DFT results

formula; space group; theory; mean atomic volume [Å³/atom]; measured
cubic strontium titanium oxide; -; DFT (r2SCAN); 11.9; volume = 11.91 Å³/atom (diffraction)
ZnAlSbTe; R3m; r2SCAN+rVV10; 28.7; -
Sc6IrTe2; P-62m; DFT (r2SCAN); 22.1; -
Ce2Pd2Pb; P4/mbm; DFT (r2SCAN); 24.4; volume = 24.20 Å³/atom (diffraction)